## O4 Sc4 Zr1 [No. 87]
LAK results
remark: doubtful: it includes the strain energy of another functional's geometry
ΔHf: -2.68 eV per atom

## Al2 As3 Ga2 P1 [No. 156]
DFT-PBEsol results
min. optical phonon freq. at Γ (imag. as negative): 51.54 cm^-1
lattice thermal conductivity at 300 K, averaged over x, y and z: 26.27 W/(m K)
κ_lat ⊥ c at 300 K: 30.98 W/(m K)
lattice thermal conductivity in the c direction at 300 K: 16.83 W/(m K)
mean κ_lat of the monoisotopic crystal at T = 300 K: 26.54 W/(m K)

## Cu3 Mg2 Sc1 [No. 123], in the Mg2ScPd3 lattice
DFT-r2SCAN results
electronic density of states near the Fermi level (within about 0.2 eV): 0.395 states/eV per atom

## Cl2 F4 In1 Tl1 [No. 12]
DFT (LDA) results
remark: doubtful: it includes the strain energy of another functional's geometry
ΔHf: -1.88 eV per atom

## cadmium monoxide [No. 216], external pressure of 9 GPa
DFT-PBEsol results
calculated energy gap: 0.00 eV
lab value: CdO (rock-salt, Fm-3m) at ambient pressure: band gap 0.8 eV (298 K, indirect)

## Au1 Li1 Tl1 Y1 [No. 216]
DFT-PBEsol results
aggregate compressional wave velocity VP: 3.540 km s⁻¹
transverse elastic wave velocity in the polycrystal: 1.923 km s⁻¹
Debye temperature from elastic constants: 236.4 K

## Ba1 Ca1 Cu2 P2 [No. 164]
DFT-r2SCAN results
density ρ: 4.906 g/cm³
average nearest-neighbor distance: 2.637 Å
a: 4.097 Å
cell length c: 8.534 Å
average Cu-site bond length (3 nearest neighbors): 2.365 Å

## zinc aluminate [No. 74]
DFT-r2SCAN results
density ρ: 4.599 g/cm³
average nearest-neighbor distance: 1.847 Å
a: 5.649 Å
length of lattice vector b: 5.758 Å
cell length c: 8.140 Å
average distance from the Al site to the atoms in its nearest-neighbour shell: 1.883 Å
lab value: ZnAl2O4 (gahnite, Fd-3m): density 4.55 g/cm³ (given as specific gravity)

## Ge2 S1 Sn2 Te3 [No. 160], (0001)-plane biaxial strain: +3%, cell clamped out of plane
DFT-r2SCAN results
average nearest-neighbor distance: 2.885 Å
d_min(Sn–first shell): 2.775 Å
longest Sn–neighbour distance in the first coordination sphere: 3.517 Å

## CsRbAuAs [Ama2]
PET-MAD-S 1.6 (machine-learned potential) results
Debye temperature from elastic constants: 107.1 K

## ordered Rb0.5K0.5O [No. 15], +2.25% [001] uniaxial strain
DFT-HSE06 results
min. optical phonon freq. at Γ (imag. as negative): 62.41 cm^-1

## BiSb3Se4Te2 [R3m]
MVS results
calculated minimum direct band gap: 1.101 eV

## Ga2 Mg1 N4 Sn1 [No. 25]
DFT-r2SCAN results
calculated minimum direct band gap: 0.911 eV

## Al3 Cu3 Hf3 Ir1 Ni2 [No. 44]
r²SCAN+rVV10 results
atomic volume: 14.4 Å³ per atom

## sudovikovite (platinum(IV) selenide), uniaxial ε_[11-20] = +1.5%, ε⊥ = 0
HSE06+D3(BJ) results
remark: doubtful: it relaxed to a cell whose proportions differ from the given one's by over 8%
electronic density of states near the Fermi level (within about 0.2 eV): 0.175 states/eV per atom
average Fermi velocity: 3.906 10⁵ m/s
elastic strain energy: 3.039 meV per atom
axial stress under uniaxial loading (tensile positive): 3.373 GPa

## MoPt3 [Pm-3m], on the lattice of CrPt3
DFT-r2SCAN results
min. optical phonon freq. at Γ (imag. as negative): 123.3 cm^-1

## fluorite-type tin(IV) oxide
DFT-HSE06 results
ΔHf: -1.38 eV per atom
lab value: SnO2 (tetragonal, P42/mnm): formation enthalpy -581 kJ/mol (293 K)

## ZrWO4 [Cmmm]
DFT-r2SCAN results
atomic volume: 12.1 Å³ per atom

## indium antimony telluride [No. 71], external pressure of 1.5 GPa
HISS+SOC results
electronic density of states near the Fermi level (within about 0.2 eV): 0.236 states/eV per atom

## cubic perovskite rubidium calcium trichloride
GW (G0W0 from HSE06) results
calculated energy gap: 8.06 eV

## Fe3 Mo1 Si2 [No. 123], +0.8% [001] uniaxial strain
MS-B86bl results
electronic density of states near the Fermi level (within about 0.2 eV): 0.429 states/eV per atom
elastic strain energy: 0.816 meV per atom
axial stress under uniaxial loading (tensile positive): 2.882 GPa

## grossite monocalcium dialuminate
mBEEF results
atomic volume: 12.5 Å³ per atom
lab value: volume 12.40 Å³/atom (diffraction)

## Ag1 Cl3 Mg1 [No. 148], +1.5% biaxial strain parallel to (0001)
r²SCAN+D3(BJ)-ATM results
low-frequency dielectric constant: 8.4

## O3 Ru1 Ti1 [No. 148]
DFT-HSE06 results
average electron effective mass: 1.19 m₀

## AuCu4Sb [F-43m]
r²SCAN+SOC results
electronic density of states near the Fermi level (within about 0.2 eV): 0.207 states/eV per atom

## ZrTeS4 [C2/m]
HISS+SOC results
calculated minimum direct band gap: 1.558 eV

## rocksaline MgMoN2, +1.5% biaxial strain parallel to (10-10)
DFT-HSE06 results
calculated minimum direct band gap: 2.362 eV
elastic strain energy: 7.947 meV per atom
mean in-plane normal stress in the tension-positive convention: 8.702 GPa

## Al1 Ga1 O4 Zn1 [No. 82]
SevenNet-0 (machine-learned potential) results
atomic volume: 13.0 Å³ per atom

## SC16 gallium monoarsenide, (111)-plane biaxial strain: +2.25%, cell clamped out of plane
bond-order (force field) results
elastic strain energy: 9.685 meV per atom
mean in-plane normal stress in the tension-positive convention: 3.693 GPa

## Al2 In1 [No. 166]
DFT-PBEsol results
remark: doubtful
average Fermi velocity: 10.89 10⁵ m/s

## Al1 Ga1 S1 Se1 [No. 156], -2% biaxial strain parallel to (0001)
DD-r²SCANH results
calculated energy gap: 2.50 eV

## Re1 S1 Te1 [No. 187]
r²SCAN+rVV10 results
atomic volume: 21.3 Å³ per atom
lab value: Re1 S1 Te1 (F-43m): volume 21.19 Å³/atom (diffraction)